Computed values

At the PBEsol level, a (10$\bar{1}$1)-oriented surface of α-quartz germania in P3$_{1}$21, #152 (6.9 Å thick) shows an ionization potential (IP) of 7.72 eV. At the HSE03 level, a (11$\bar{2}$0)-oriented surface of Ca$_{2}$TeCl$_{2}$ in P$\bar{3}$m1, #164 (9.0 Å thick) shows an ionization potential (IP) of 5.13 eV. At the HISS level, a (010) film of ordered Mg$_{0.2}$Cd$_{0.2}$Zn$_{0.6}$Te (thickness: approx. 9 Å, indexing: ordered cell, substitution: Se for outermost Te) shows an ionization potential (IP) of 6.26 eV. According to r²SCAN+SOC, the (11-20) surface of KIrSe2 in R-3m (7.7 Å film) has an ionization potential (IP) of 3.67 eV. At the HISS level, a (100) film of ordered In$_{0.5}$Ga$_{0.5}$N (thickness ≈ 8 Å, indexed as {11-20} in the underlying hexagonal cell) shows an ionization potential (IP) of 6.38 eV. According to BLYP, a (11$\bar{2}$0)-oriented surface of CaSnO$_{3}$ (calcium stannate) in R$\bar{3}$, #148 (5.5 Å thick) has an ionization potential (IP) of 5.57 eV. When CaSnO3 (Pnma) is measured, the ionisation energy is 8.207 eV (film, 17 nm, in situ UPS). At the HISS level, the (11-20) surface of NaMgCuF6 in P312 (10.3 Å film) (remark: doubtful: the run may have ended in a false, metastable or unconverged electronic or spin state) shows an ionization potential (IP) of 10.64 eV. At the SOGGA level, the (11-20) surface of InAlO3 in R3c (10.3 Å film) shows an ionization potential (IP) of 6.53 eV. According to r²SCAN+D3(BJ)-ATM, a (110)-oriented surface of Sn$_{2}$OFBr in Cmme, #67 (7.7 Å thick) has an ionization potential (IP) of 5.30 eV. According to TASK, a sheet of At$_{2}$Br in C2, #5 (2-layer slab) has an ionization potential (IP) of 6.20 eV. According to HISS+SOC, a (010)-oriented surface of Ag$_{2}$HgSiSe$_{3}$Te in Cm, #8 (4.2 Å thick) has an ionization potential (IP) of 6.01 eV. According to PBEsol, a (11$\bar{2}$0)-oriented surface of ordered In$_{0.75}$Ga$_{0.25}$P$_{0.25}$As$_{0.75}$ in P3m1, #156 (10.5 Å thick) has an ionization potential (IP) of 5.09 eV. At the r²SCAN level, a (100)-oriented surface of K$_{2}$CaBr$_{4}$ in C2/m, #12 (18.3 Å thick) shows an ionization potential (IP) of 6.24 eV. At the LDA level, a (11$\bar{2}$0)-oriented surface of NaHgF$_{3}$ in R3c, #161 (11.7 Å thick) shows an ionization potential (IP) of 7.48 eV. At the HISS level, a (110)-oriented surface of Li$_{2}$CaBr$_{4}$ in C2/m, #12 (4.0 Å thick) shows an ionization potential (IP) of 8.10 eV. According to vdW-DF, a (001) film of NaP (about 10 Å thick, with Li for the outermost Na) has an ionization potential (IP) of 3.58 eV. According to HSE03, a (100)-oriented surface of GdOCl (gadolinium oxychloride) in P4/nmm, #129 (9.7 Å thick) has an ionization potential (IP) of 6.41 eV. At the HISS level, a (010)-oriented surface of Na$_{2}$CN$_{2}$ (disodium cyanamide) in C2/m, #12 (14.8 Å thick) shows an ionization potential (IP) of 5.47 eV. At the PBEsol level, a (100)-oriented surface of ordered Ga$_{0.8}$Al$_{0.2}$P$_{0.2}$Sb$_{0.8}$ in Imm2, #44 (8.5 Å thick) shows an ionization potential (IP) of 4.58 eV. At the r²SCAN level, a (010)-oriented surface of AuAlS$_{2}$ in P2/c, #13 (7.1 Å thick) shows an ionization potential (IP) of 5.50 eV. According to HISS+SOC, a sheet of Te$_{2}$Se in P6$_{3}$mc, #186 (1-layer-thick film) (remark: doubtful) has an ionization potential (IP) of 6.11 eV. According to HSE06, a (110)-oriented surface of SrSbS$_{2}$I in P2$_{1}$/m, #11 (8.4 Å thick) has an ionization potential (IP) of 6.59 eV. At the MGGAC level, the (100) surface of BeCN2 in I-4m2 (11.8 Å film) shows an ionization potential (IP) of 6.53 eV. According to EV93, neutral V$_{\mathrm{Pt}}$ in a sheet of MnPt$_{3}$O$_{8}$ (calculated in a cell of 36 atoms) (remark: not the ground state) has an ionization potential (IP) of 6.80 eV.